crystal	symmetry	case	functional	remark	result	observed
BiCuSeO	P4/nmm	at 6 GPa	DFT (PBEsol)	doubtful	mean lattice thermal conductivity at 300 K 3.061 W/(m K); lattice thermal conductivity across the c axis at 300 K 3.682 W/(m K); lattice thermal conductivity along the c axis at 300 K 1.820 W/(m K); mean lattice thermal conductivity at 300 K with a single isotope of each element 3.068 W/(m K)	BiCuSeO (P4/nmm): thermal conductivity = 0.86 W/(m K) (300 K, total, undoped), thermal conductivity = 0.52 W/(m K) (298 K, lattice part, undoped); BiCuSeO (P4/nmm) at ambient pressure: thermal conductivity = 1.3 W/(m K) (polycrystal, 97.5% dense, 295 K, less the electrons' part, laser flash with Debye-model heat capacity)
InGaP2	P-4m2	4 + 4 superlattice	DFT (PBEsol)	-	mean lattice thermal conductivity at 300 K 25.85 W/(m K); lattice thermal conductivity across the c axis at 300 K 29.64 W/(m K); lattice thermal conductivity along the c axis at 300 K 18.26 W/(m K); mean lattice thermal conductivity at 300 K with a single isotope of each element 26.47 W/(m K)	-
zinc-blende mercury telluride	-	+1% strain applied along the [111] axis	r2SCAN meta-GGA	-	mean lattice thermal conductivity at 300 K 1.257 W/(m K); lattice thermal conductivity across the c axis at 300 K 1.239 W/(m K); lattice thermal conductivity along the c axis at 300 K 1.294 W/(m K); mean lattice thermal conductivity at 300 K with a single isotope of each element 1.260 W/(m K)	unstrained HgTe (F-43m): thermal conductivity = 0.02 W/(cm K), or 2 W/(m K); unstrained HgTe (sphalerite, F-43m): thermal conductivity = 2 W/(m K) (300 K)
Mg3CdTe4	P-43m	-	PET-MAD-S 1.6 (machine-learned potential)	-	mean lattice thermal conductivity at 300 K 6.900 W/(m K); mean lattice thermal conductivity at 300 K with a single isotope of each element 7.102 W/(m K)	-
In3PAs2	P3m1, #156	-	DFT (PBEsol)	doubtful	mean lattice thermal conductivity at 300 K 22.91 W/(m K); lattice thermal conductivity across the c axis at 300 K 23.25 W/(m K); lattice thermal conductivity along the c axis at 300 K 22.23 W/(m K); mean lattice thermal conductivity at 300 K with a single isotope of each element 22.96 W/(m K)	-
Ga4B3Sb7	R3m, #160	-	DFT (PBEsol)	doubtful; metallic, and in good metals electrons carry most of the heat; the lattice part leaves out scattering by electrons, so may be too high	mean lattice thermal conductivity at 300 K 20.67 W/(m K); lattice thermal conductivity across the c axis at 300 K 23.52 W/(m K); mean lattice thermal conductivity at 300 K with a single isotope of each element 21.37 W/(m K)	-
ZnLiKSe2	I-4m2, #119	-	r2SCAN meta-GGA	-	mean lattice thermal conductivity at 300 K 2.413 W/(m K); lattice thermal conductivity across the c axis at 300 K 3.100 W/(m K); lattice thermal conductivity along the c axis at 300 K 1.039 W/(m K); mean lattice thermal conductivity at 300 K with a single isotope of each element 2.484 W/(m K)	-
HfLiNO	P-6m2, #187	-	r2SCAN meta-GGA	doubtful: two programs disagree under PBEsol	mean lattice thermal conductivity at 300 K 41.12 W/(m K); lattice thermal conductivity across the c axis at 300 K 31.95 W/(m K); mean lattice thermal conductivity at 300 K with a single isotope of each element 41.60 W/(m K)	-
tetragonal zircon bismuth vanadate	I41/amd, #141	-	PET-OMAD-S (machine-learned potential)	-	mean lattice thermal conductivity at 300 K 2.260 W/(m K); lattice thermal conductivity across the c axis at 300 K 1.721 W/(m K); lattice thermal conductivity along the c axis at 300 K 3.336 W/(m K); mean lattice thermal conductivity at 300 K with a single isotope of each element 2.261 W/(m K)	BiVO4 (C2/c): thermal conductivity = 1.74 W/(m K) (polycrystal, 96% dense, 295 K, laser flash diffusivity with DSC heat capacity)
GeSi2	P-3m1, #164	pressure: 1.5 GPa	PET-OMat-S (machine-learned potential)	-	mean lattice thermal conductivity at 300 K 66.28 W/(m K); lattice thermal conductivity across the c axis at 300 K 72.74 W/(m K); lattice thermal conductivity along the c axis at 300 K 53.36 W/(m K); mean lattice thermal conductivity at 300 K with a single isotope of each element 76.39 W/(m K)	-
wurtzite GaN	P63mc	-	r2SCAN meta-GGA	-	mean lattice thermal conductivity at 300 K 232.1 W/(m K); lattice thermal conductivity across the c axis at 300 K 234.4 W/(m K); lattice thermal conductivity along the c axis at 300 K 227.7 W/(m K); mean lattice thermal conductivity at 300 K with a single isotope of each element 317.6 W/(m K)	thermal conductivity = 220 W/(m K), thermal conductivity = 200 W/(m K) (single crystal, 1e+18 carriers per cm³, in the basal plane, 298 K, n-type, laser flash), thermal conductivity = 2 W/(cm K) (single crystal, 1e+18 carriers per cm³, along c, 298 K, n-type, laser flash)
Ga2S3	I41md	-	PET-OMat-S (machine-learned potential)	-	mean lattice thermal conductivity at 300 K 4.522 W/(m K); lattice thermal conductivity across the c axis at 300 K 4.534 W/(m K); lattice thermal conductivity along the c axis at 300 K 4.497 W/(m K); mean lattice thermal conductivity at 300 K with a single isotope of each element 4.557 W/(m K)	-
chalcopyrite ZnSiAs2	I-42d	-	PET-OMAD-S (machine-learned potential)	-	mean lattice thermal conductivity at 300 K 19.71 W/(m K); lattice thermal conductivity across the c axis at 300 K 19.97 W/(m K); lattice thermal conductivity along the c axis at 300 K 19.20 W/(m K); mean lattice thermal conductivity at 300 K with a single isotope of each element 20.43 W/(m K)	thermal conductivity = 14 W/(m K) (298 K), thermal conductivity = 0.14 W/(cm K) (300 K)
Al3GaN4	R3m, #160	-	PET-OMAD-S (machine-learned potential)	-	mean lattice thermal conductivity at 300 K 122.7 W/(m K); lattice thermal conductivity across the c axis at 300 K 157.0 W/(m K); mean lattice thermal conductivity at 300 K with a single isotope of each element 127.7 W/(m K)	-
GaTaO4	Cmmm	+1% uniaxial strain along [100]	PET-MAD-S 1.6 (machine-learned potential)	-	mean lattice thermal conductivity at 300 K 14.14 W/(m K); mean lattice thermal conductivity at 300 K with a single isotope of each element 14.18 W/(m K)	-
Cd3MgTe4	P-43m, #215	-	PET-OMAD-S (machine-learned potential)	-	mean lattice thermal conductivity at 300 K 4.618 W/(m K); mean lattice thermal conductivity at 300 K with a single isotope of each element 4.688 W/(m K)	-